First-principles data

optB88-vdW run on Sc2GeO4 in Fd-3m, at 8 GPa finished: calculated band-gap energy = 1.81 eV
HSE06 run on TlI-type SnS, under biaxial strain of +3% in the (001) plane, other dimensions fixed finished: calculated band-gap energy = 0.97 eV [measured: unstrained SnS (orthorhombic (GeS-type, Pnma)): band gap = 1.16 eV (single crystal, 20 K, x-polarised optical absorption)]
GFN1-xTB (tight binding) run on 1T-NbSe2 in P-3m1, [0001], [11-20] shear strain component = +3% finished: calculated band-gap energy = 0.00 eV [measured: unstrained NbSe2 (trigonal prismatic polymorph): band gap = 0 eV (a metal, no gap)]
mBEEF run on Se7 Sn5 in P-3m1, in the unit cell of Sn5Te7 finished: calculated band-gap energy = 0.00 eV